Calculated properties

LaAu [Pnma] | HSE06+D3 | length of lattice vector a 7.480 angstrom | cell length b 4.832 angstrom | lattice parameter c 5.775 angstrom; vs experiment: a = 7.605 Å (single crystal, 295 K, single-crystal X-ray diffraction, on the paper's own axes)